Compound & Symmetry & Case & observed & Functional & Remark & Result \\
\hline
Sn3Si2C3 & P3m1 & - & - & PBEsol & - & DOS within ~0.2 eV of E$_F$ 0.261 states/eV per atom \\
TiNi$_2$Al & No. 225 & - & - & PBE & - & enthalpy of formation -0.63 eV atom⁻¹ \\
α-tin monosulfide & - & (100) in-plane biaxial strain of +3% & unstrained SnS (orthorhombic, Pnma): band gap = 1.09 eV (300 K, direct) & PBE & doubtful & calculated band gap 1.03 eV \\
10H-silicon carbide & No. 156 & -1% strain applied along the [1$\bar{1}$00] axis & unstrained SiC (alpha, wurtzite, P63mc): electron mass = 0.6 m_e (300 K) & GFN1-xTB (tight binding) & - & electron band mass 0.60 m0 \\
antifluorite lithium oxide & - & (111) in-plane biaxial strain of -1% & unstrained Li2O (antifluorite, Fm-3m): highest zone-centre phonon = 520 cm⁻¹ (powder, Raman spectroscopy) & rigid-ion Morse (force field) & without LO-TO splitting & top zone-centre optical mode 591 cm^-1 \\
La$_2$CH$_2$ & No. 119 & - & - & PET-OMAD-S (machine-learned potential) & - & cell volume per atom 25.0 Å³ per atom \\
Pb3GeSe4 & P4/mmm & - & - & LDA & - & enthalpy of formation -0.40 eV atom⁻¹ \\
Sm4FeNi2Si8 & Pmm2 & - & - & PBE & - & enthalpy of formation -0.72 eV atom⁻¹ \\
BeCd$_3$Se$_2$Te$_2$ & No. 156 & - & - & PBE & doubtful: the cell is unstable against strain in DFT & C$_{11}$ 40.81 GPa; C$_{12}$ 46.23 GPa; C$_{13}$ 29.54 GPa; C$_{33}$ 89.13 GPa; C$_{44}$ 12.48 GPa \\
GST124 & No. 119 & - & - & MACE-MPA-0 (machine-learned potential) & - & cell volume per atom 32.1 Å³ per atom \\
rutile tin dioxide & - & (001) in-plane biaxial strain of -1.6% & unstrained SnO2 (rutile, P42/mnm): electron mass = 0.24 m_e & PBE & - & electron band mass 0.17 m0 \\
Ti$_3$Cu$_2$Al & No. 59 & - & - & r2SCAN & - & cell volume per atom 14.9 Å³ per atom \\